Compound & Symmetry & System & Method & Remark & Top optical phonon [cm⁻¹] & lab value \\
\hline
hexagonal HfTaNb$_{2}$N$_{4}$ & P-6m2 & - & DFT (PBEsol) & without LO-TO splitting & 656 & - \\
TlBiSe2 & I4/mcm & - & PET-OMAD-S (machine-learned potential) & without LO-TO splitting & 142 & - \\
Ti2NbCN2 & I4/mmm & - & DFT (PBEsol) & without LO-TO splitting & 658 & - \\
α-Zr & P6$_{3}$/mmc & - & EAM (force field) & without LO-TO splitting & 200 & - \\
hexagonal Li3P & P63/mmc & -2% biaxial strain in the (0001) plane & PBEsol+D3 & without LO-TO splitting & 540 & - \\
half-Heusler LuNiSb & F-43m & - & PET-OMAD-S (machine-learned potential) & without LO-TO splitting & 184 & - \\
tetragonal BGaP$_{2}$ & P-4m2 & - & DFT (PBEsol) & without LO-TO splitting & 675 & - \\
infinite-layer CaCuO$_{2}$ & - & at 20 GPa & DFT (PBEsol) & without LO-TO splitting & 705 & CaCuO2 (infinite-layer, P4/mmm): highest zone-centre phonon = 573 cm⁻¹ (film, 300 K, infrared reflectivity) \\
cubic Li$_{3}$Bi & - & - & DFT (PBEsol) & without LO-TO splitting & 323 & - \\
La3ScN & Pm-3m & - & DFT (PBEsol) & without LO-TO splitting & 257 & - \\
trigonal GeSi$_{7}$ & P3m1 & - & PET-OMAD-S (machine-learned potential) & without LO-TO splitting & 493 & - \\
cubic KTaO$_{3}$ & - & - & DFT (PBEsol) & without LO-TO splitting & 532 & highest zone-centre phonon = 546 cm⁻¹ (single crystal, 300 K, hyper-Raman scattering) \\
alpha-quartz SiO$_{2}$ & - & - & DFT (PBEsol) & without LO-TO splitting & 1138 & highest zone-centre phonon = 1157 cm⁻¹ (1.5 K, infrared reflectivity fit) \\
rock-salt ScSb & Fm-3m & - & DFT (PBE) & without LO-TO splitting & 207 & - \\
cubic NbTa & Pm-3m & - & revPBE & without LO-TO splitting & 188 & - \\
GaBAs2 & P-4m2 & - & DFT (PBEsol) & without LO-TO splitting & 607 & - \\
K2S & Fm-3m & - & DFT (PBEsol) & without LO-TO splitting & 166 & - \\
trigonal TaVN & P3m1 & - & r2SCAN meta-GGA & without LO-TO splitting & 573 & - \\
hcp K & P63/mmc & - & PET-OMAD-S (machine-learned potential) & without LO-TO splitting & 80 & - \\
tetragonal MgCdTe$_{2}$ & P-4m2 & - & DFT (PBEsol) & without LO-TO splitting & 255 & - \\
Si2GeSn & Pmm2 & +0.75% biaxial strain in the (001) plane & PET-OMAD-S (machine-learned potential) & without LO-TO splitting & 443 & - \\
YScN2 & P-4m2 & - & PET-OMat-S+D3(BJ) (machine-learned potential) & without LO-TO splitting & 579 & - \\
β-Mg$_{3}$As$_{2}$ & P-3m1 & - & PET-OMAD-S (machine-learned potential) & without LO-TO splitting & 284 & - \\
greenockite (CdS) & - & - & DFT (PBEsol) & without LO-TO splitting & 296 & CdS (F-43m): highest zone-centre phonon = 246 cm⁻¹ (film, 4.1 nm, 100 K, in situ resonant Raman) \\
CsCl-type RuSi & Pm-3m & - & PET-OMAD-S (machine-learned potential) & without LO-TO splitting & 241 & - \\
tetragonal Ru$_{2}$GeSi & P4/mmm & - & r2SCAN meta-GGA & without LO-TO splitting & 406 & - \\
AlB2-type YB2 & P6/mmm & - & PET-MAD-S 1.6 (machine-learned potential) & without LO-TO splitting & 584 & - \\
BaPd2P2 & I4/mmm & - & DFT (PBEsol) & without LO-TO splitting & 289 & - \\
TiNiGe half-Heusler & - & - & DFT (PBEsol) & without LO-TO splitting & 289 & - \\
TiSiC2 & R3m & +2% biaxial strain in the (0001) plane, other dimensions held & DFT (PBEsol) & without LO-TO splitting & 720 & - \\
trigonal TaVC$_{2}$ & P-3m1 & - & MACE-MPA-0 (machine-learned potential) & without LO-TO splitting & 615 & - \\
W2CoNi & Pmmm & - & DFT (PBEsol) & without LO-TO splitting & 253 & - \\